{"compound": "CaZrO3", "space_group": "P3m1", "method": "DFT (PBE)", "calculated E_gap [eV]": 3.5}
{"compound": "α-Ta5Si3", "space_group": "I4/mcm", "system": "+0.8% biaxial strain in the (001) plane", "method": "DFT (PBEsol)", "mean density of states in a window of roughly ±0.4 eV centred on EF [states/eV per atom]": 0.379, "strain energy Es [meV/atom]": 2.675, "avg. in-plane stress (+ = tension) [GPa]": 3.422}
{"compound": "Ti₅HfN₆", "space_group": "C2/m", "system": "biaxially strained by +0.8% in the (010) plane", "method": "RPBE", "mean density of states in a window of roughly ±0.4 eV centred on EF [states/eV per atom]": 0.447, "strain energy Es [meV/atom]": 2.116, "avg. in-plane stress (+ = tension) [GPa]": 4.034}
{"compound": "Sn₂Ba₃", "space_group": "P4₃2₁2", "system": "ε_[001] = -0.5%, uniaxial", "method": "DFT (r2SCAN)", "volume per atom [Å³/atom]": 40}
{"compound": "V₂Hf₃Se₈Te₂", "space_group": "P3m1", "method": "DFT (LDA)", "net spin moment [μ_B/atom]": 0.2}
{"compound": "GeZr₂O₆", "space_group": "Immm", "method": "PBE0@PBE", "calculated E_gap [eV]": 2.9}
{"compound": "RbH", "space_group": "Fm3̄m", "system": "cell parameters taken from KH", "method": "DFT (r2SCAN)", "calculated lowest direct band-gap energy E_dir [eV]": 3.178}
{"compound": "CoFeB₂", "space_group": "I4̄m2", "system": "biaxially strained by -2.25% in the (001) plane", "method": "WC", "mean density of states in a window of roughly ±0.2 eV centred on EF [states/eV per atom]": 0.547, "spin polarization ratio near the Fermi energy [%]": -41.74, "max. atomic spin moment ms [Bohr magnetons]": 1.488}
{"compound": "D022 Ni₃V", "measured": "volume 11.31 Å³/atom (diffraction)", "method": "DFT (PBEsol)", "volume per atom [Å³/atom]": 11}
{"compound": "tausonite (TiSrO₃)", "system": "relaxed from Pmmm", "method": "RPBE", "remark": "doubtful: it includes the strain energy of another functional's geometry", "relative energy E_rel (reference: P4mm structure) [meV/atom]": -0.12}
{"compound": "PbSi₄C₃Ge₂", "space_group": "P3m1", "method": "optB86b-vdW", "mean density of states in a window of roughly ±0.2 eV centred on EF [states/eV per atom]": 0.175}
{"compound": "SiGe", "space_group": "P6̄m2", "system": "+2.4% biaxial strain in (101̄0), no Poisson relaxation", "method": "DFT (LDA)", "strain energy Es [meV/atom]": 15.14, "avg. in-plane stress (+ = tension) [GPa]": 4.623}
{"compound": "Ba2LaTaO6", "space_group": "C2/m", "system": "+2% biaxial strain in the (001) plane, other dimensions held", "method": "PET-OMAD-S (machine-learned potential)", "strain energy Es [meV/atom]": 8.989, "avg. in-plane stress (+ = tension) [GPa]": 4.317}
{"compound": "GaIn₂As₃", "space_group": "P3m1", "method": "DFT (PBEsol)", "a [Å]": 4.205, "c [Å]": 10.33, "D_calc [g/cc]": 5.503, "average nearest-neighbor distance ⟨dNN⟩ [Å]": 2.542, "d_min(In–first shell) [Å]": 2.602, "largest In–ligand distance in the first coordination shell [Å]": 2.637}
{"compound": "TaNb3Te8", "space_group": "P3m1", "method": "PBE+D3(BJ)", "ΔEf [eV atom⁻¹]": -0.4}
{"compound": "TiSiO₄", "space_group": "Cmmm", "method": "DFT (LDA)", "volume per atom [Å³/atom]": 9}
{"compound": "NiCu4Zn5", "space_group": "P4/mmm", "method": "PET-OMat-S (machine-learned potential)", "volume per atom [Å³/atom]": 13}
{"compound": "Al₂Ta₃Ti₃C₄", "space_group": "P3m1", "method": "MACE-MPA-0 (machine-learned potential)", "ΔEf [eV atom⁻¹]": -0.7}
{"compound": "Rb2AgI3", "space_group": "P-3m1", "method": "DFT (PBEsol)", "ΔEf [eV atom⁻¹]": -1.1}
{"compound": "PbFe₂BaO₆", "space_group": "P4/mmm", "method": "DFT (r2SCAN)", "remark": "doubtful", "mean density of states in a window of roughly ±0.2 eV centred on EF [states/eV per atom]": 0.174, "spin polarization ratio near the Fermi energy [%]": 26.52}
{"compound": "AlGaIn₂O₆", "space_group": "R3", "method": "DFT (r2SCAN)", "ΔEf [eV atom⁻¹]": -2.2}
{"compound": "LiGe3P3", "space_group": "Pmc21", "method": "DFT (LDA)", "ΔEf [eV atom⁻¹]": -0.2}
{"compound": "Al₃InN₄", "space_group": "Cm", "system": "ε_[001] = -1%, uniaxial", "method": "DFT (PBEsol)", "largest N–ligand distance in the first coordination shell [Å]": 2.118, "⟨ε⊥⟩ [%]": 0.268}
{"compound": "NiIrPt₂Ge₄", "space_group": "Pm", "system": "1.5 GPa", "method": "PW91", "mean density of states in a window of roughly ±0.2 eV centred on EF [states/eV per atom]": 0.322}
{"compound": "Ti₃SrBa₂O₉", "space_group": "P3̄m1", "system": "ε_[112̄0] = -1%, uniaxial", "method": "MACE-MPA-0 (machine-learned potential)", "strain energy Es [meV/atom]": 1.112, "uniaxial normal stress (compression negative) [GPa]": -2.796}
{"compound": "orthorhombic Cu₃LaBa₂O₇", "system": "ε_[001] = -2%, uniaxial", "method": "optB88-vdW", "remark": "doubtful", "mean density of states in a window of roughly ±0.4 eV centred on EF [states/eV per atom]": 0.394}
{"compound": "Na2TaNbO6", "space_group": "R3", "method": "DFT (PBEsol)", "B0 [GPa]": 128}
{"compound": "HfSi₄C₅", "space_group": "R3m", "method": "PET-OMat-S (machine-learned potential)", "ΔEf [eV atom⁻¹]": -0.1}
{"compound": "Li₆NBr₃", "space_group": "I4/m", "system": "relaxed from the Cm phase", "method": "DFT (PBE)", "ΔEf [eV atom⁻¹]": -1.1}
{"compound": "NiTeSe", "space_group": "P3m1", "system": "+2% uniaxial strain along [0001], other dimensions held", "method": "DFT (PBE)", "mean density of states in a window of roughly ±0.2 eV centred on EF [states/eV per atom]": 0.521, "avg. Fermi velocity vF [10⁵ m/s]": 4.920, "strain energy Es [meV/atom]": 1.678, "uniaxial normal stress (compression negative) [GPa]": 1.090}
{"compound": "AuScNAs", "space_group": "R3m", "system": "3 GPa", "method": "MACE-MPA-0 (machine-learned potential)", "volume per atom [Å³/atom]": 19}
{"compound": "TiZrHfN₃", "space_group": "P3m1", "method": "SCAN", "mean density of states in a window of roughly ±0.2 eV centred on EF [states/eV per atom]": 0.330}